1. RhOsO4 in Cmmm: r²SCAN density 9.37 g/cm³, cohesive energy 5.27 eV/atom, states at Fermi level 0.115 per eV per atom
2. Li-Mg-Pd-Pt compound LiMgPdPt in F-43m: phonons alone in PBEsol, at 300 K mean free path of electrons at 300 K 40.7 nm
3. Sb2IBrF4 in Pm: r²SCAN+rVV10 net moment 0.00 μB per atom
4. Tc7Ge (technetium germanide) in P-6m2: r²SCAN net moment 0.00 μB per atom
5. Lu3BeB5 in P-62m: r²SCAN volume 11.7 Å³ per atom
6. LuAgSe2 (lutetium silver selenide) in P-3m1: r²SCAN+rVV10 net moment 0.00 μB per atom
7. CaCu5-type Co5Y: r²SCAN largest atomic moment 1.86 μB, magnetisation 1.12 T, size of the spin polarisation at Fermi level 79 %, lead of parallel spins over the best other order 72 meV per magnetic atom [measured: ordered moment = 1.72 μB (for Co, polarized neutron diffraction), saturation magnetisation = 1.06 T (CaCu5 type, 298 K, spontaneous polarisation Js)]
8. Y-Au-Cd compound YAu2Cd in Fm-3m: r²SCAN net moment 0.00 μB per atom
9. RbTaMoO6 in P1: r²SCAN energy of formation -2.58 eV per atom
10. AuPoTh in P4/nmm: r²SCAN calculated band gap 0.00 eV
11. potassium sulfocyanide in Pmn2_1: r²SCAN largest coupling of a longitudinal thickness vibration 1.0 %, largest longitudinal piezoelectric stress coefficient 0.10 C/m², largest transverse coefficient e31,f of a clamped film 0.12 C/m², largest harvesting figure e31,f²/ε 0.4 GPa, least principal strain coefficient in a field along the polar axis -5.7 pC/N, largest coupling of a shear thickness vibration 3.8 %
12. KBiTi2O6 (potassium bismuth titanium oxide) in R3: HSE (remark: without LO-TO splitting) top optical phonon 766 cm⁻¹
13. BaNb2WSe6 (barium niobium tungsten selenide) in R32: r²SCAN+rVV10 calculated Kane energy of the transition across the least direct gap 1.47 eV, calculated height of the onset of absorption above the band gap 0.11 eV
14. AsNb3Se3 in P6_3/m: r²SCAN density 6.44 g/cm³, energy above competing phases 3 meV/atom, cohesive energy 5.21 eV/atom, states at Fermi level 0.53 per eV per atom
15. B2CsO6Ta in R-3m: r²SCAN, of the electrons alone, at long wavelengths refractive index 1.782, birefringence 0.221
16. NbRhGe (niobium rhodium germanide) in Pnma: r²SCAN, from the Fermi surface mean plasma frequency 1.62 eV
17. Ca2Ag2Be15 in R-3m: r²SCAN net moment 0.00 μB per atom
18. Th4AlP3 in Pm-3m: r²SCAN energy of formation -1.29 eV per atom
19. rhombohedral barium metatitanate: PBEsol, of the electrons alone, at long wavelengths refractive index 2.451, birefringence 0.091 [measured: BaTiO3 (P4mm): refractive index = 2.365 (at 546 nm), size of the birefringence = 0.097 (single crystal, at 450 nm)]
20. ordered In0.625Ga0.375 in I4/mcm: r²SCAN volume 23.6 Å³ per atom
21. lithium borofluoride in Imma: a learned potential, harmonic, on a structure that the potential relaxed and DFT didn't lowest optical phonon at Γ (negative if imaginary) by a learned potential 56 cm⁻¹, highest phonon at Γ without the LO shift by a learned potential 1221 cm⁻¹, lowest phonon among the waves that double the cell (negative if imaginary) by a learned potential 46 cm⁻¹, most imaginary phonon (negative, or 0 if there is none) by a learned potential 0 cm⁻¹, top of the phonon spectrum by a learned potential 1259 cm⁻¹, mean phonon frequency by a learned potential 457 cm⁻¹
22. CaNiO3 (calcium nickel oxide) in R-3c: r²SCAN, harmonic lowest optical phonon at Γ (negative if imaginary) by r2SCAN -87 cm⁻¹, highest phonon at Γ without the LO shift by r2SCAN 662 cm⁻¹, lowest phonon among the waves that double the cell (negative if imaginary) by r2SCAN -44 cm⁻¹, most imaginary phonon (negative, or 0 if there is none) by r2SCAN -87 cm⁻¹, top of the phonon spectrum by r2SCAN 662 cm⁻¹
23. vacancy-ordered double perovskite potassium hexachlorotitanate(IV): r²SCAN+rVV10 energy of formation -2.15 eV per atom [measured: formation enthalpy = -2.012 eV/atom]
24. SrCaPb in Pnma: HSE calculated band gap 0.00 eV
25. AuK3Po2 in R-3c: r²SCAN electronic permittivity 4.66
26. CuIn in P6/mmm: GGA-PBEsol phonon-limited resistivity at 300 K along the best direction 7.22 μΩ cm, ratio of the highest to the lowest resistivity by direction 1.32, phonon-limited resistivity at 77 K by Ziman's formula 1.68 μΩ cm, rise of the phonon-limited resistivity with temperature at 300 K 0.35 % per K, Drude lifetime of the electrons at 300 K 13.0 fs, plasma energy in PBEsol 6.61 eV
27. Sr-In compound SrIn2 in P6_3/mmc: r²SCAN calculated band gap 0.00 eV
28. K-Li-Au compound K3Li2Au in P4/nmm: r²SCAN volume 45.8 Å³ per atom
29. ClHo5O7 in R-3m: r²SCAN+D4 static permittivity 13.7
30. Ba2PbZrO6 (barium lead zirconium oxide) in R32: r²SCAN density 7.28 g/cm³, energy above competing phases -1 meV/atom, cohesive energy 5.72 eV/atom
31. Ta3Ge2 in P4/mbm: a learned potential, which relaxed it where DFT didn't volume, as a learned potential alone relaxes it 16.38 Å³ per atom, formation energy, as a learned potential alone relaxes it -0.374 eV per atom, energy above rivals, as a learned potential alone relaxes it 73 meV per atom
32. AsGa2H2Sr in P1: r²SCAN electronic permittivity by r2SCAN 9.92